DFT results

With MS-PBEl, we obtain for the (010) face of NbV2W3Mo6 [Cmmm, No. 65] (14.0 Å film) a work function φ of 4.1 eV.

With DD-r²SCANH+SOC, we obtain for CaRe2O8 (calcium perrhenate) [C2/m, No. 12] a calculated band gap Eg of 7.4 eV.

When Ce2S3 (Pnma) is measured, the volume is 24.27 Å³/atom (diffraction). Calculations on Ce2S3 (dicerium trisulfide) [Pnma, No. 62] with PBEsol yield a volume of 22 Å³/atom.

With HSE06, we obtain for SnGe7Te4 [Cm] (remark: doubtful: it includes the strain energy of another functional's geometry) a ΔHf of 0.0 eV atom⁻¹.

Calculations on the point defect Mn_Ta in D022 tantalum trialuminide (1 in 9) with r2SCAN yield a density of electronic states g(E) within roughly 0.4 eV on either side of the Fermi level of 0.185 states/eV per atom, a spin polarization P close to the Fermi level of -0.77 %, a net spin magnetic moment per cell of 2.481 Bohr magnetons and a highest spin moment of any atom of 3.006 Bohr magnetons.

With r2SCAN, we obtain for Sr2YScAu4Zn4 [C2/m, No. 12] a volume of 22 Å³/atom.

Calculations on the (010) face of SrCF [C2/m, No. 12] (4.1 Å film) with PBEsol yield an E_vac − E_VBM of 4.9 eV.

In the lab, TaSe2 (R3m) shows a = 3.431, c = 19.121 Å (3-layer polytype, 3 K, neutron powder diffraction). Calculations on 3R-tantalum(IV) selenide with r²SCAN+D3(BJ) yield a unit cell dimension a of 3.448 angstrom and a c-axis length of 19.30 angstrom.